orthorhombic TaCuRb₂S₄ (Fddd) / DFT-HSE06 / high-frequency dielectric constant 3.86 / n 1.97 / linear birefringence 0.306 / R (below Eg) 0.106 / electronic polarizability volume 25.6 Å³ per formula unit
orthorhombic Ca₃SeS₂ (Immm) / DFT-HSE06 / high-frequency dielectric constant 4.62 / n 2.15 / linear birefringence 0.002 / R (below Eg) 0.133 / electronic polarizability volume 18.9 Å³ per formula unit
CoMn2O4 (I41/amd) / r2SCAN+U and HSE06 / high-frequency dielectric constant 4.88 / phonon contribution to the static permittivity 6.11 / n 2.21 / linear birefringence 0.295 / R (below Eg) 0.142 / electronic polarizability volume 10.3 Å³ per formula unit
triclinic Fe(C₃H₆O)₂(SCN)₂ (P-1) / DFT-HSE06 / high-frequency dielectric constant 2.80 / n 1.67 / linear birefringence 0.296 / R (below Eg) 0.064 / electronic polarizability volume 26.6 Å³ per formula unit
orthorhombic strontium tantalum oxynitride (Ima2) / DFT-HSE06 / high-frequency dielectric constant 6.10 / n 2.47 / linear birefringence 0.521 / R (below Eg) 0.180 / electronic polarizability volume 9.84 Å³ per formula unit
tetragonal ZnCa₃O₄ (P4/mmm) / DFT-r2SCAN (remark: has imaginary modes) / high-frequency dielectric constant 3.91 / n 1.98 / linear birefringence 0.011 / R (below Eg) 0.108 / electronic polarizability volume 12.1 Å³ per formula unit / highest LO frequency of the IR-active modes 667 cm⁻¹
monoclinic SnCrO₄ (P2₁/c) / r2SCAN+U and HSE06 / high-frequency dielectric constant 6.30 / phonon contribution to the static permittivity 21.9 / n 2.51 / linear birefringence 0.222 / R (below Eg) 0.185 / electronic polarizability volume 9.84 Å³ per formula unit
orthorhombic ScCoAg₂F₇ (Imma) / r2SCAN+U and HSE06 (remark: has imaginary modes) / high-frequency dielectric constant 2.46 / n 1.57 / linear birefringence 0.021 / R (below Eg) 0.049 / electronic polarizability volume 12.0 Å³ per formula unit / highest LO frequency of the IR-active modes 594 cm⁻¹
MgMnB2O5 (P-1) / r2SCAN+U and HSE06 / high-frequency dielectric constant 2.89 / phonon contribution to the static permittivity 5.27 / n 1.70 / linear birefringence 0.086 / R (below Eg) 0.067 / electronic polarizability volume 8.26 Å³ per formula unit
orthorhombic Sn₃Ba₄O₁₀ (Cmce) / DFT-HSE06 / high-frequency dielectric constant 3.62 / n 1.90 / linear birefringence 0.056 / R (below Eg) 0.097 / electronic polarizability volume 30.9 Å³ per formula unit
orthorhombic CuGdSrSe₃ (Pnma) / r2SCAN+rVV10 and PBEsol / high-frequency dielectric constant 8.09 / phonon contribution to the static permittivity 7.39 / n 2.84 / linear birefringence 0.237 / R (below Eg) 0.230 / electronic polarizability volume 24.6 Å³ per formula unit
orthorhombic manganese difluoride (Pbcn) / DFT-HSE06 / high-frequency dielectric constant 2.31 / n 1.52 / linear birefringence 0.012 / R (below Eg) 0.042 / electronic polarizability volume 2.80 Å³ per formula unit [experiment: MnF2 (P42/mnm): refractive index 1.4 (single crystal, at 6000 nm), size of the birefringence 0.029 (at 632 nm); MnF2 (rutile, P42/mnm): electronic permittivity 2.25 (single crystal, along c, infrared reflectivity)]